Simulation summary

- Cl4HgPbTl2 [C2/m], -2% (100) biaxial strain: r²SCAN (remark: without LO-TO splitting) highest phonon wavenumber at q = 0 (without LO–TO splitting) 200 cm⁻¹
- N2SrZr [P4/nmm], at the lattice parameters of SrTiN2: PET-OMat-S (machine-learned potential) (remark: without LO-TO splitting) highest phonon wavenumber at q = 0 (without LO–TO splitting) 829 cm⁻¹
- FK2O2Rh [P-3m1]: PBEsol (remark: without LO-TO splitting) highest phonon wavenumber at q = 0 (without LO–TO splitting) 503 cm⁻¹
- B19 PtTi [Pmma], +1% (001) biaxial strain: r²SCAN (remark: without LO-TO splitting) highest phonon wavenumber at q = 0 (without LO–TO splitting) 244 cm⁻¹
- H3Na2Rb [Immm]: r²SCAN (remark: without LO-TO splitting) highest phonon wavenumber at q = 0 (without LO–TO splitting) 909 cm⁻¹
- AgBGeO4 [I-4]: PBEsol (remark: without LO-TO splitting) highest phonon wavenumber at q = 0 (without LO–TO splitting) 921 cm⁻¹
- zinc-blende BP [F-43m], -1% biaxial strain in the (110) plane: PBEsol (remark: without LO-TO splitting) highest phonon wavenumber at q = 0 (without LO–TO splitting) 832 cm⁻¹; vs experimental value: unstrained BP (zinc blende, F-43m): highest zone-centre phonon = 794 cm⁻¹ (300 K, Raman scattering)
- Ba2LaO6Pd [Fm-3m]: MACE-MPA-0 (machine-learned potential) (remark: without LO-TO splitting) highest phonon wavenumber at q = 0 (without LO–TO splitting) 603 cm⁻¹
- CuInY2 [P4/mmm]: PBEsol (remark: without LO-TO splitting) highest phonon wavenumber at q = 0 (without LO–TO splitting) 157 cm⁻¹
- Co3IrTa2 [R-3m]: PBEsol (remark: without LO-TO splitting) highest phonon wavenumber at q = 0 (without LO–TO splitting) 364 cm⁻¹
- Mo4TaW [Cmmm], -1% (010) biaxial strain: EAM (force field) (remark: without LO-TO splitting) highest phonon wavenumber at q = 0 (without LO–TO splitting) 275 cm⁻¹
- BaPdSi2Sn [I4mm], +1.5% shear deformation between [001] and [110]: PBEsol (remark: without LO-TO splitting) highest phonon wavenumber at q = 0 (without LO–TO splitting) 279 cm⁻¹
- Al9HfNbTa [Fmm2]: MACE-MPA-0 (machine-learned potential) (remark: without LO-TO splitting) highest phonon wavenumber at q = 0 (without LO–TO splitting) 375 cm⁻¹
- Ag2InO4Sc [P-3m1]: PET-OMAD-S+D3(BJ) (machine-learned potential) (remark: without LO-TO splitting) highest phonon wavenumber at q = 0 (without LO–TO splitting) 677 cm⁻¹
- Hf2InTi [P4/mmm]: PET-MAD-S 1.6 (machine-learned potential) (remark: without LO-TO splitting) highest phonon wavenumber at q = 0 (without LO–TO splitting) 215 cm⁻¹
- FeIn2Si [P63/mmc]: r²SCAN (remark: doubtful: it relaxed to a cell whose proportions differ from the given one's by over 8%; without LO-TO splitting) highest phonon wavenumber at q = 0 (without LO–TO splitting) 354 cm⁻¹
- Cu2InBSe4 [I-4]: PBEsol (remark: without LO-TO splitting) highest phonon wavenumber at q = 0 (without LO–TO splitting) 528 cm⁻¹
- Co2Ge2In [P-3m1]: SevenNet-l3i5 (machine-learned potential) (remark: without LO-TO splitting) highest phonon wavenumber at q = 0 (without LO–TO splitting) 313 cm⁻¹
- Hf3NbRh2 [P4/mmm]: PET-MAD-S 1.6 (machine-learned potential) (remark: without LO-TO splitting) highest phonon wavenumber at q = 0 (without LO–TO splitting) 212 cm⁻¹
- GaLaMgZn2 [I-4m2]: PBEsol (remark: without LO-TO splitting) highest phonon wavenumber at q = 0 (without LO–TO splitting) 256 cm⁻¹
- AlHSnSr [P3m1]: PBEsol (remark: without LO-TO splitting) highest phonon wavenumber at q = 0 (without LO–TO splitting) 1267 cm⁻¹
- Co3Ni2Pt [P3m1]: PBEsol (remark: without LO-TO splitting) highest phonon wavenumber at q = 0 (without LO–TO splitting) 302 cm⁻¹
- AsIn5Sb4 [Imm2]: PBEsol (remark: without LO-TO splitting) highest phonon wavenumber at q = 0 (without LO–TO splitting) 205 cm⁻¹
- As6Hf4PbSn [I-42m], at the lattice parameters of Hf4PbGeAs6: PBEsol (remark: without LO-TO splitting) highest phonon wavenumber at q = 0 (without LO–TO splitting) 256 cm⁻¹
- PNO [I212121], +1.6% uniaxial strain along [100]: PBEsol (remark: without LO-TO splitting) highest phonon wavenumber at q = 0 (without LO–TO splitting) 1258 cm⁻¹
- Cd2HgSeTe2 [Imm2]: Stillinger-Weber (force field) (remark: without LO-TO splitting) highest phonon wavenumber at q = 0 (without LO–TO splitting) 228 cm⁻¹
- Cl3Mg3P [Pm]: PBEsol (remark: without LO-TO splitting) highest phonon wavenumber at q = 0 (without LO–TO splitting) 433 cm⁻¹
- barium hexafluorostannate (BaSnF6) [Fm-3m], -1.6% (001) biaxial strain: PET-MAD-S 1.6 (machine-learned potential) (remark: without LO-TO splitting) highest phonon wavenumber at q = 0 (without LO–TO splitting) 613 cm⁻¹
- MnFe7 [Fm-3m]: HSE06 (remark: without LO-TO splitting) highest phonon wavenumber at q = 0 (without LO–TO splitting) 312 cm⁻¹
- HNTi [F-43m]: PET-OMAD-S (machine-learned potential) (remark: without LO-TO splitting) highest phonon wavenumber at q = 0 (without LO–TO splitting) 1179 cm⁻¹
- Cr3Al [Pm-3n], on the lattice of Cr3Si: r²SCAN (remark: without LO-TO splitting) highest phonon wavenumber at q = 0 (without LO–TO splitting) 463 cm⁻¹
- AlCdGaSe3Te [P1]: PBEsol (remark: without LO-TO splitting) highest phonon wavenumber at q = 0 (without LO–TO splitting) 356 cm⁻¹